Calculated properties

Within HSE, Nb3MoCo8 in P3m1 (remark: doubtful) is found to have a formation energy from the elements of 0.0 eV atom⁻¹.
ordered GaTe0.5S0.5 in P2/m was studied in r2SCAN+D3(BJ), where its formation energy from the elements equals -0.6 eV atom⁻¹.
Within HSE12, FeB4O7 in Cmcm is found to have a calculated E_LUMO − E_HOMO of 4.930 eV and a highest spin magnetic moment among all atomic sites of 3.577 μB.
Within SevenNet-0 (machine-learned potential), the neutral Zn_{Cd} defect in ordered Cd0.5Zn0.5Se in I-42d (supercell size: 32 atoms, reference: pure elements) is found to have an energy of formation of -0.1 eV.
Within HSE, BaPbOsO6 in P312 is found to have a calculated max. energy gap near EF of 0.925 eV and a calculated E_LUMO − E_HOMO of 0.925 eV.
CaLaAgTe3 in Cmcm was studied in r²SCAN, where its mean atomic volume equals 32 Å³ per atom.
The In_{Ga} defect in AgZn2GaSe4 in Pm (1 in every 4 substituted) was studied in HSE, where its ΔE_sub equals 0.0 eV.
A neutral O vacancy (site 4 of 4) in TiRu3O8 in P2/m (48-atom cell, from the pure elements) was studied in SevenNet-0 (machine-learned potential), where its energy of formation equals 3.6 eV.
Within vdW-DF-cx, La2AgAl7 in P4mm is found to have a DOS within ~0.4 eV of EF of 0.393 states/eV per atom.
Within TPSSh, K2P3 in Fddd is found to have a calculated max. energy gap near EF of 1.790 eV and a calculated E_LUMO − E_HOMO of 1.790 eV.
The Mg_{Mo} defect in gamma-MoC in P-6m2 (1 in every 18 substituted) was studied in DFT-LDA, where its DOS within ~0.4 eV of EF equals 0.337 states/eV per atom.
BeY3CrS7 in P63 was studied in PBEsol+SOC (remark: not the ground state), where its highest spin magnetic moment among all atomic sites equals 2.793 μB and its maximum on-site orbital magnetic moment (absolute value) equals 0.015 μB.
SbSeO in C2 was studied in MACE-MPA-0+D3(BJ) (machine-learned potential) (remark: doubtful: it relaxed to a cell whose proportions differ from the given one's by over 8%), where its bulk modulus B0 equals 32 GPa.
Within vdW-DF-cx, the (010) Y3Sc2InN6 surface in Cmmm (21.3 Å slab) is found to have an electron affinity (EA) of 3.2 eV.
the (110) Ca4Mg surface in P-421c (9.9 Å slab) was studied in vdW-DF2 (remark: doubtful: it includes the strain energy of another functional's geometry), where its surface energy per unit area equals 0.4 J m-2.
Within GGA-PBEsol, Co3Al2Si in P4/mmm is found to have a DOS within ~0.4 eV of EF of 0.510 states/eV per atom, a DOS spin polarization near EF of 13.51 % and a highest spin magnetic moment among all atomic sites of 0.503 μB.
The neutral V_{Ir} defect (5-fold site) in La2Ir3ZnGe4 in C222 (30-atom supercell) was studied in r²SCAN, where its DOS within ~0.4 eV of EF equals 0.499 states/eV per atom.
Within GGA-PBEsol, the (11-20) Ca2NH surface in R-3m (3.5 Å slab) is found to have an electron affinity (EA) of 1.1 eV.
Within GGA-PBEsol, the (11-20) Rb2MgFeH6 surface in P-3m1 (9.0 Å slab) is found to have a calculated Eg^dir of 0.477 eV.
Sc2Hf2PdPt11 in I4/mmm was studied in GGA-PBEsol, where its mean atomic volume equals 16 Å³ per atom.
The Al_{Ge} defect (site 1 of 5) in Sn5Ge5Si2 in P3m1 (1 in every 15 substituted) was studied in r²SCAN (remark: doubtful), where its ΔE_sub equals 0.3 eV.
The Li_{Cu} defect (site 1 of 2) in Ag3Cu4 in R3 (12.5% Li substitution) was studied in GGA-PBEsol, where its DOS within ~0.4 eV of EF equals 0.289 states/eV per atom.
CuAgBrCl3 in P1 was studied in r2SCAN+D3(BJ) (remark: doubtful: the cells may be in different spin or electronic states, so their differences needn't come from the stated change), where its excess enthalpy over a mechanical mixture of Pm Ag2BrCl3 and Pm Cu2BrCl3 equals 26.77 meV per atom.
Within r²SCAN, MgHgGePbP4 in I-4 is found to have a bulk modulus B0 of 64 GPa.
Within optB86b-vdW, the Pb_{Ag} defect in chalcopyrite AgAlSe2 (1 in every 10 substituted) is found to have a calculated max. energy gap near EF of 1.326 eV and a calculated E_LUMO − E_HOMO of 0.000 eV. In the lab, undoped AgAlSe2 (I-42d) shows a band gap of 2.55 eV.
the (100) ordered Mg0.75Zn0.25O surface in Imm2 (3.5 Å slab) was studied in vdW-DF-C09, where its electron affinity (EA) equals 2.6 eV.
Within r²SCAN, Te substituting for I (6-fold site) in Cs2SnBrI3 in Immm (1 in 15) is found to have a lattice constant a of 5.803 Å, a length of lattice vector b of 6.049 Å, a unit cell dimension c of 19.44 Å, a ⟨dNN⟩ (dopant site, 2-fold coordination) of 2.849 Å and a per-atom volume change ΔV/V0 of -2.293 %.
Within GGA-PBEsol, CaAg2Se2 in P-3m1 is found to have a conduction-band effective mass of 0.08 m₀.
The Tl_{Zn} defect in ZnGaAlS4 in I-4 (1 in every 5 substituted) was studied in r²SCAN, where its total spin magnetic moment of the cell equals 1 μB and its highest spin magnetic moment among all atomic sites equals 0.218 μB.
The Al_{In} defect in Sc2InN3 in Pmmm (1 in every 4 substituted) was studied in HSE (remark: doubtful: it includes the strain energy of another functional's geometry), where its ΔE_sub equals -2.7 eV.
Within HSE, the (100) surface of CdHg4SSe4 in I-4m2 (8.6 Å film) is found to have an ionization potential of 6.0 eV.
The Sc_{Mo} defect in MoN in P3m1 (1 in every 18 substituted) was studied in HISS, where its DOS within ~0.4 eV of EF equals 0.411 states/eV per atom.